First-principles data

Q: What does r2SCAN give for TaAlB₄ [P6/mmm]?
A: The net magnetic moment μ is 0.0 μB/atom.

Task: estimate the r2SCAN result for Sc2Ni6B [P4/mmm].
Answer: net magnetic moment μ 0.0 μB/atom

Task: estimate the PBE result for Mo₂SiS [P6̄m2].
Answer: net magnetic moment μ 0.0 μB/atom

Task: estimate the r²SCAN+rVV10 result for Na₂AgF₆ [P2₁/c] (remark: the magnetic order is undecided).
Answer: net magnetic moment μ 0.1 μB/atom

Q: What does r²SCAN+U give for NaFeO₂ (sodium ferrite) [P2₁3]?
A: The net magnetic moment μ is 0.0 μB/atom.
In experiments on NaFeO2 (R-3m), the saturation moment per atom is 1.25 μB (in a saturating field, pulsed-field magnetization to 25 T).

Task: estimate the HSE06 result for TiGeSiO₆ [Cc].
Answer: net magnetic moment μ 0.0 μB/atom

Q: What does r2SCAN give for Cs₂Li₂SnO₄ [P1̄]?
A: The net magnetic moment μ is 0.0 μB/atom.

Task: estimate the r²SCAN+rVV10 result for HfNBr [Pmmn].
Answer: net magnetic moment μ 0.0 μB/atom